At the PBE0 level, SnSi2Ge3 (I-4m2) (+1.5% biaxial strain in the (001) plane) shows a calculated band gap Eg of 1.3 eV.

According to DFT-HSE06, CdPbSeTe (R3m) (at 4.5 GPa) has a calculated band gap Eg of 0.3 eV.

At the DFT-HSE06 level, LuYO3 (P3m1) (+2.4% biaxial strain in the (0001) plane) shows a calculated band gap Eg of 5.7 eV.

According to GW (G0W0@PBE), Bi2YO4Cl (P4/mmm) has a calculated band gap Eg of 2.2 eV. Measurements on Bi2YO4Cl (P4/mmm) find a band gap of 2.5 eV (powder, diffuse reflectance).

According to HSE06@PBE, Al3Ga3P5As (P3m1) (+1% biaxial strain in the (0001) plane, other dimensions held) has a calculated band gap Eg of 2.0 eV.

According to DFT-r2SCAN, Zr3CaBa2O9 (Cmmm) (on the lattice of Ba2CaTi3O9) has a calculated band gap Eg of 4.0 eV.

According to HSE03, ScGe2SbTe5 (P3m1) has a calculated band gap Eg of 0.6 eV.

At the GW (G0W0@LDA) level, CsCl-type RbCl (+1% biaxial strain in the (110) plane) shows a calculated band gap Eg of 7.7 eV. Experiment gives unstrained RbCl (rocksalt, Fm-3m) a band gap of 8.2 eV (80 K, direct, Γ15(3/2)-Γ1 interband threshold, optical absorption).